Calculated properties

According to PET-OMAD-S (machine-learned potential), SnCdS2 (P4/mmm) (+2% uniaxial strain along [100]) has a lowest zone-center optical phonon frequency (negative if imaginary) of 48.79 1/cm.
According to DFT-PBE, In3Al2As5 (Cm) (+3% biaxial strain in the (100) plane) has a strain energy per atom of 15.74 meV/atom and a mean in-plane stress (negative in compression) of 3.005 GPa.
At the PET-OMAD-S (machine-learned potential) level, wurtzite-derived MoZn3N4 shows a cell volume per atom of 12.0 Å³/atom. When MoZn3N4 (Pmn21) is measured, the volume is 12.33 Å³/atom (295 K, diffraction).
According to MS2, Nb2Ti4C3N3 (Pm) (+1.6% biaxial strain in the (001) plane) has a D(E) averaged from about 0.4 eV below to about 0.4 eV above EF of 0.322 states/eV per atom.